Within PBEsol, the Nb-Ru compound Nb2Ru (I4/mmm) is found to have an average volume per atom of 16 Å³ per atom.
Within PET-OMAD-S (machine-learned potential), La5ScP6 (C2/m) (remark: without LO-TO splitting) is found to have a highest Γ-point phonon frequency of 267 cm^-1.
Within HSE06, SnSiO4 (Pmma) is found to have a configurational energy (F-43m ordering taken as zero) of 34.13 meV atom⁻¹.
Within PBEsol, B19 PtTi (+4.5% uniaxial strain along [010]) is found to have a R(589 nm) of 50.39 %, a refractive index at a wavelength of 589 nm of 3.374, an Im(ñ) at 589 nm of 2.841, a refractive index at a wavelength of 193 nm of 1.412 and an Im(ñ) at 193 nm of 2.521.
When unstrained MoN (phase not stated) is measured, the band gap is 0 eV (a metal, no gap). Within HSE06, MoN (molybdenum nitride) (P6_3/mmc) (+1.5% shear strain between [0001] and [11-20]) is found to have a calculated band gap of 0.0 eV.
Within BEEF-vdW, MoCo2PtSi5 (molybdenum cobalt platinum silicide) (Cm) is found to have a calculated band gap of 0.0 eV.
Hf3O8Si (I-42m) was studied in PBEsol (remark: doubtful: the cell is unstable against strain in DFT), where its C11 equals 364.4 GPa, its C12 equals 247.2 GPa, its C13 equals 134.5 GPa, its C33 equals 362.3 GPa and its C44 equals -5.78 GPa.
As2La4NbTe (P2/m) was studied in r²SCAN, where its θD from elastic constants equals 215.8 K.
D022-Al3Mg was studied in PBEsol, where its DOS within ~0.2 eV of EF equals 0.387 states/eV per atom, its avg. Fermi velocity vF equals 12.12 10⁵ m/s, its modulus of rigidity (Hill average) equals 34.58 GPa, its Young's modulus (Voigt–Reuss–Hill average) equals 88.99 GPa, its C11 equals 108.4 GPa and its C12 equals 52.33 GPa.
the Hf-Pt compound HfPt7 (Fm-3m) was studied in HSE06 (remark: doubtful: it includes the strain energy of another functional's geometry), where its formation energy per atom equals -0.6 eV per atom.
Within PBEsol, NaCa2Fe2N3 (sodium calcium iron nitride) (Cc) is found to have a net magnetization of 0.0 μ_B/atom.
PbSSe (P-4m2) was studied in vdW-DF-cx (remark: doubtful: it relaxed to a cell whose proportions differ from the given one's by over 8%), where its DOS within ~0.2 eV of EF equals 0.543 states/eV per atom.
the Hf-Pd-Cu compound HfPd2Cu (I4/mmm) was studied in PBEsol, where its average volume per atom equals 15 Å³ per atom.
Within MACE-MPA-0 (machine-learned potential), the Ir-Ag-Cu-Ga compound IrAgCu2Ga4 (P3m1) (remark: without LO-TO splitting) is found to have a highest Γ-point phonon frequency of 201 cm^-1.
AuIn2AsS2 (I-4m2) (on the lattice of AgIn2AsS2) was studied in B3LYP, where its calculated band gap equals 0.3 eV.
In experiments on unstrained AgF2 (Pbca), the volume is 13.80 Å³/atom (diffraction). AgF2 (silver fluoride) (Cmce) (+0.5% biaxial strain in the (010) plane) was studied in r2SCAN+D3(BJ), where its average volume per atom equals 14 Å³ per atom.
ordered Ga0.5Al0.5As0.75Sb0.25 (R3m) (on the lattice of Ga2Al2P3Sb) was studied in PBEsol, where its C33 equals 164.2 GPa, its C44 equals 30.87 GPa, its Poisson's ratio (Hill) equals 0.324, its speed of sound (longitudinal, polycrystalline) equals 5.316 km/s, its vt (polycrystal) equals 2.710 km/s and its θD from elastic constants equals 321.2 K.
CsNO2 (P3121) was studied in HSE06, where its average volume per atom equals 21 Å³ per atom.
Within r²SCAN, CdGeCl6 (R-3) (on the lattice of CdSnCl6) is found to have a calculated Eg^dir of 1.981 eV.
Within rVV10, C7H6N4O (P-1) is found to have an average volume per atom of 10 Å³ per atom.
ordered RbZnP0.5As0.5 (P3m1) was studied in HSE12s, where its calculated band gap equals 0.6 eV.
Li2MgNi3H9 (P-3m1) (-1.5% biaxial strain in the (0001) plane) was studied in HSE06, where its DOS within ~0.4 eV of EF equals 0.105 states/eV per atom.
MgGa2SnN4 (magnesium gallium tin nitride) (Pmm2) was studied in TM (remark: doubtful: the cell isn't fully relaxed), where its calculated band gap equals 0.7 eV.
Within BEEF-vdW, UNiSb2 (P4/nmm) (remark: not the ground state) is found to have an average volume per atom of 22 Å³ per atom.
TiMoMgC (titanium molybdenum magnesium carbide) (P6_3mc) was studied in PET-OMat-S (machine-learned potential), where its lowest zone-center optical phonon frequency (negative if imaginary) equals 47.93 cm^-1.
Within r2SCAN+D3(BJ), C10H10F6IN2P (C2/m) (remark: doubtful) is found to have a reciprocal of the direction-averaged inverse hole effective mass of 1.662 m₀.
Within LDA, Pt3SSeTl2 (R3m) is found to have a DOS within ~0.2 eV of EF of 0.636 states/eV per atom.
OSr2Te (P4/nmm) (at 6 GPa) was studied in PET-OMAD-S+D3(BJ) (machine-learned potential), where its average volume per atom equals 23 Å³ per atom.
Sc2In2GaN5 (R3m) was studied in r²SCAN, where its unit cell dimension a equals 3.204 Å, its length of lattice vector c equals 38.94 Å, its calculated density equals 6.611 g cm⁻³ and its mean nearest-neighbour (NN) spacing equals 2.244 Å.
the Hf-Mn-Ag compound Hf3Mn2Ag (P4/mmm) (at 15 GPa) was studied in HSE06, where its DOS within ~0.2 eV of EF equals 0.361 states/eV per atom.
Experiment gives NiPtF6 (LiSbF6 type, R-3) a density of 6.35 g/cm³ (powder). Within r²SCAN, NiPtF6 (nickel platinum fluoride) (P312) is found to have a calculated density of 6.625 g cm⁻³, a mean nearest-neighbour (NN) spacing of 1.964 Å, a unit cell dimension a of 4.813 Å, a length of lattice vector c of 4.595 Å and an average Pt-site bond length (6 nearest neighbors) of 1.961 Å.
Within HISS, Ga4AlInN6 (Cmmm) (+1.6% uniaxial strain along [001], other dimensions held) is found to have a calculated band gap of 2.0 eV.